{"formula": "antiperovskite Ba3SnO", "sg": "Pm-3m, cubic", "xc": "PET-OMAD-S (machine-learned potential)", "volume per atom [Å³ per atom]": 31.6, "experiment": "volume 32.34 Å³/atom (diffraction)"}
{"formula": "Cd3 Pb1 S1 Se3", "sg": "Cm, monoclinic", "xc": "r2SCAN", "volume per atom [Å³ per atom]": 30.1}
{"formula": "Sc2RuIn", "sg": "P4/mmm", "case": "at 3 GPa", "xc": "PET-OMAD-S (machine-learned potential)", "volume per atom [Å³ per atom]": 18.2, "experiment": "Sc2RuIn (P4/mmm) at ambient pressure: volume 19.23 Å³/atom (293 K, diffraction)"}
{"formula": "Hg1 S1 Te1 Zn1", "sg": "I212121, orthorhombic", "case": "+1.5% uniaxial strain along [001]", "xc": "Stillinger-Weber (force field)", "volume per atom [Å³ per atom]": 26.5}
{"formula": "rubidium thallium lead chloride (RbTlPb2Cl6)", "sg": "R3, rhombohedral", "xc": "r²SCANh", "volume per atom [Å³ per atom]": 34.0}
{"formula": "TaAlB4", "sg": "P6/mmm", "xc": "MACE-MPA-0 (machine-learned potential)", "volume per atom [Å³ per atom]": 8.8}
{"formula": "MoTiSiGe3", "sg": "C2", "case": "-2.25% biaxial strain in the (010) plane", "xc": "PBEsol", "volume per atom [Å³ per atom]": 14.4}
{"formula": "Ca3PCl3", "sg": "Cmmm", "xc": "HSE06", "volume per atom [Å³ per atom]": 26.4, "experiment": "Ca3PCl3 (Pm-3m): volume 26.22 Å³/atom (diffraction)"}
{"formula": "cadmium vanadium oxide (CdVO3)", "sg": "Cmcm, orthorhombic", "xc": "SOGGA", "volume per atom [Å³ per atom]": 16.0, "experiment": "CdVO3 (Pnma): volume 13.39 Å³/atom (diffraction)"}
{"formula": "magnesium ruthenium arsenide (MgRuAs)", "sg": "P-62m, hexagonal", "xc": "LDA", "volume per atom [Å³ per atom]": 15.3}
{"formula": "Cu2 S2 Sn1 Te2 Zn1", "sg": "Fmm2, orthorhombic", "xc": "HSE06", "volume per atom [Å³ per atom]": 24.3}
{"formula": "Sr-La-Ga compound SrLa2Ga3", "sg": "P4/mmm, tetragonal", "xc": "AM05", "volume per atom [Å³ per atom]": 27.0}